## elpasolite Cs2LiLaI6
LDA results
enthalpy of formation: -1.8 eV per atom

## HfTaSi (space group No. 46)
r2SCAN results
enthalpy of formation: -0.7 eV per atom

## InGaSe2Te (space group No. 156)
rev-vdW-DF2 results
enthalpy of formation: -0.3 eV per atom

## GaAsP2S6 (space group No. 4)
rev-vdW-DF2 results
enthalpy of formation: -0.3 eV per atom

## CaCo2O4 (space group No. 63)
MS2 results
remark: doubtful: it includes the strain energy of another functional's geometry
enthalpy of formation: -2.0 eV per atom

## Sr2HfTiO6 (space group Pmm2)
r2SCAN results
remark: doubtful: it includes the strain energy of another functional's geometry
enthalpy of formation: -3.6 eV per atom

## NiAl (space group No. 62)
PET-OMat-S (machine-learned potential) results
enthalpy of formation: -0.6 eV per atom
measured: NiAl (Pm-3m): formation enthalpy -133 kJ/mol (give or take 0.018, at room temperature, by solution calorimetry)

## ordered Sc0.4In0.4Ga0.2N (space group No. 160)
optB88-vdW results
remark: doubtful: it includes the strain energy of another functional's geometry
enthalpy of formation: -0.8 eV per atom

## RbFePBr (space group No. 9)
PBE results
remark: doubtful: it includes the strain energy of another functional's geometry
enthalpy of formation: -0.5 eV per atom

## IrCu (space group No. 187)
PBEsol results
enthalpy of formation: 0.2 eV per atom

## NaBS2 (space group Pmc21)
MACE-MPA-0 (machine-learned potential) results
enthalpy of formation: -0.7 eV per atom

## NbTi3O8 (space group No. 25)
PBEsol results
enthalpy of formation: -3.0 eV per atom

## SrPbTi2O6 (space group No. 121)
WC results
remark: doubtful: it includes the strain energy of another functional's geometry
enthalpy of formation: -3.0 eV per atom

## ordered Zr0.5Hf0.5C (space group No. 123)
PBEsol results
remark: doubtful: it includes the strain energy of another functional's geometry
enthalpy of formation: -1.0 eV per atom

## SnSiWO6 (space group No. 146)
LDA results
remark: doubtful: it includes the strain energy of another functional's geometry
enthalpy of formation: -2.3 eV per atom

## ordered Mg0.5Zn0.5Si2O5 (space group No. 38)
PBE results
enthalpy of formation: -2.4 eV per atom